ε-InSe (P-6m2), sheet, 1 layer | rev-vdW-DF2 | E_vac − E_CBM 4.7 eV [expt.: InSe (layered, R3m): electron affinity 4.45 eV (few layers)]
NbZrB₂ (C2), carbon at the boron position (9-fold site), substitution level 1/14 | PBEsol | electronic DOS in a window of about ±0.4 eV centered on the Fermi energy 0.386 states/eV per atom
CdMg₅Ir₈Si₂ (Amm2) | MACE-MPA-0 (machine-learned potential) | bulk elastic modulus 193 GPa
InZn₅Zr₆(001) surface (Immm), film thickness 19.6 Å | r2SCAN | E_vac − E_F 4.0 eV
GaMgNO(100) surface (Pca2₁), film thickness 14.0 Å | r2SCAN+SOC | E_vac − E_CBM 3.1 eV
Cs₃Te₂Se₂(110) surface (P1̄), film thickness 13.1 Å | PBEsol | calculated E_gap 0.0 eV
ScYN₂(101̄0) surface (R3̄m), film thickness 3.8 Å | r2SCAN | surface energy γ 2.0 J/m2
Ti₂WC₂Si (P6₃/mmc), gallium at the silicon position, substitution level 1/8 | r2SCAN | electronic DOS in a window of about ±0.4 eV centered on the Fermi energy 0.433 states/eV per atom
NbYN₂O (Pmc2₁) | r2SCAN | V/N 13 Å³ per atom
Hf2TiIrO8, (010) film, about 10 Å thick ({110} on the underlying tetragonal axes), with S for the outermost O | r2SCAN | calculated E_gap 0.0 eV
Ba2ZnReO6 (Fm-3m) | r2SCAN-L | calculated largest E_g near the Fermi energy 1.839 eV | calculated energy gap between occupied and unoccupied states 0.000 eV
AlInB2Sb3As (Cm) | r2SCAN+rVV10 | V/N 23 Å³ per atom